Calculated properties

| Crystal | Symmetry | System | Method | Volume [Å³ per atom] | experiment |
|---|---|---|---|---|---|
| Sr4ZnAu | P4/mmm | - | HISS | 40.8 | - |
| CuGe | P6₃/mmc, no. 194 | - | r2SCAN | 15.2 | - |
| ZrCoBi | F-43m | - | PET-MAD-S 1.6 (machine-learned potential) | 19.6 | - |
| BeMgSe₃Zn | P3m1, no. 156 | - | HSE06 | 22.1 | - |
| AlFe₂Zr₂ | Immm, no. 71 | - | HSE12 | 15.9 | - |
| barium aluminum niobate (Ba₂AlNbO₆) | P4/mmm, no. 123 | - | HSE06 | 12.8 | - |
| BeCl₄Cu₂ | I4̄2m, no. 121 | 16 GPa | LAK | 16.0 | - |
| AcKTe₂ | R3̄m, no. 166 | - | PBEsol | 40.0 | - |
| copper selenophosphate (Cu₃PSe₄) | P4̄3m, no. 215 | +0.5% (001) biaxial strain | PBEsol | 20.2 | unstrained Cu3PSe4 (Pmn21): volume = 20.39 Å³/atom (diffraction) |
| Cd₄S₂Se₃Zn | R3m, no. 160 | - | MS-PBEl | 26.8 | - |
| CaO₄Y₂ | Fd3̄m, no. 227 | - | r2SCAN+D3(BJ) | 15.7 | - |
| lithium aluminate (LiAlO₂) | P3m1, no. 156 | - | r2SCAN | 8.6 | LiAlO2 (P41212): volume = 10.52 Å³/atom (diffraction) |
| AlAs₃Ga₂ | C222, no. 21 | - | GFN1-xTB (tight binding) | 23.2 | - |
| Al₈CoNb₂ | P4/mmm, no. 123 | - | r2SCAN | 15.4 | - |
| Li2CdI4 | P-42m | - | SevenNet-0 (machine-learned potential) | 38.6 | - |
| AlB2-type zirconium diboride | - | - | optB86b-vdW | 10.2 | volume = 10.18 Å³/atom (diffraction) |